Computed values

According to MACE-MPA-0 (machine-learned potential), Sc2Ba3O7 (space group I4/mmm, no. 139) has a lowest optical phonon frequency at Γ (imaginary shown as negative) of 52.63 1/cm.

According to GLLB-SC, indium(I) bromide (space group Pm-3m, no. 221) has an effective mass of electrons of 0.21 m0.

According to HSE06, InPS3Se (space group P1, no. 1) has a calculated VBM–CBM gap of 3.27 eV.

According to PET-OMat-S (machine-learned potential), NbCo2B4 (space group Immm) has a lowest optical phonon frequency at Γ (imaginary shown as negative) of 191.2 1/cm.

At the rev-vdW-DF2 level, Ru2In3Pb (space group Pmma) (remark: doubtful: it includes the strain energy of another functional's geometry) shows an energy per atom referenced to the Fmmm atomic arrangement of 0.542 meV/atom.

At the r2SCAN+rVV10 level, TiZr3O8 (space group P-43m, no. 215) (at p = 5 GPa) (remark: doubtful) shows an effective mass of electrons of 1.99 m0.

At the optB88-vdW level, Na3AsSe3 (space group R3c, no. 161) (remark: doubtful: it includes the strain energy of another functional's geometry) shows a formation energy from the elements of -0.83 eV/atom.

According to r2SCAN, In2AgPdNi2 (space group Amm2, no. 38) has a cell volume per atom of 17.9 Å^3/atom.

At the PET-OMat-S (machine-learned potential) level, Ni6MgAs4 (space group P-6m2, no. 187) (remark: without LO-TO splitting) shows a highest optical phonon frequency at Γ of 279 1/cm.

At the PET-OMat-S (machine-learned potential) level, La3CuPbSe7 (space group P63) (remark: without LO-TO splitting) shows a highest optical phonon frequency at Γ of 213 1/cm.

According to PET-OMat-S (machine-learned potential), Sn4Co6ZrSi2 (space group P-6m2, no. 187) has a formation energy from the elements of -0.20 eV/atom.

At the r2SCAN+D3(BJ) level, C9H11ClN2O (space group P-1) shows a calculated minimum direct band gap of 3.018 eV.

According to HSE06+D3(BJ), Zr3Se2Te4 (space group P-3m1, no. 164) (-2.25% biaxial (0001) strain at constant perpendicular cell length) has an electronic density of states near the Fermi level (within about 0.2 eV) of 0.231 states/eV per atom, a strain energy of 9.409 meV/atom and an avg. in-plane stress (+ = tension) of -2.593 GPa.

According to WC, Zn2LaSrSi2 (space group P-3m1, no. 164) has a calculated VBM–CBM gap of 0.00 eV.

According to HISS+SOC, Pt2SnHfS8 (space group P2/m, no. 10) (-2% (001) biaxial strain) has a calculated VBM–CBM gap of 1.10 eV.

According to PBEsol, Bi2SrO6 (space group P-31m, no. 162) (+3% [11-20] uniaxial strain, lateral dimensions fixed) has a strong-absorption edge at α = 10 × 10⁴ cm⁻¹ of 2.269 eV, a reflectance R at λ = 589 nm of 20.06 %, an index of refraction at 589 nm of 2.555, an extinction coefficient at 589 nm of 0.385, an index of refraction at 193 nm of 2.489 and an extinction coefficient at 193 nm of 0.813.

At the TASK level, La2Cu2Au3 (space group C2/m) shows an electronic density of states near the Fermi level (within about 0.2 eV) of 0.516 states/eV per atom.

According to LDA, Pd4CaO8 (space group R-3m, no. 166) (using the BaPd4O8 cell parameters) has an electronic density of states near the Fermi level (within about 0.4 eV) of 0.721 states/eV per atom.

According to MS-PBEl, Cu3Al5 (space group Pmmm) has a cell volume per atom of 14.1 Å^3/atom.

At the HSE06 level, ZrLiCsF6 (space group P312, no. 149) shows a cell volume per atom of 19.0 Å^3/atom.

Experimentally, unstrained Bi2Se2Te (alloy, R-3m) has a band gap of 0.25 eV (ARPES at 10-80 K). At the rVV10 level, tetradymite-type Bi2Se2Te (+2.4% [0001] uniaxial strain) shows a calculated minimum direct band gap of 0.518 eV.

At the Stillinger-Weber (force field) level, Cd7S2Se2Te3 (space group R3m) (remark: without LO-TO splitting) shows a highest optical phonon frequency at Γ of 347 1/cm.

According to PBEsol, Ga2SeS (space group P2/m, no. 10) (remark: doubtful) has a mean nearest-neighbour distance of 2.395 angstrom, a lattice constant a of 4.559 angstrom and a unit-cell parameter c of 9.907 angstrom.

According to PBEsol, Mn3VTa2 (space group P63/mmc, no. 194) has a formation energy from the elements of -0.25 eV/atom.